Simulation summary

According to HSE06, zircon-type ScPO4 in I41/amd has a calculated band gap of 6.7 eV. Measurements on it find an optical gap of 7.0 eV (single crystal, excitonic).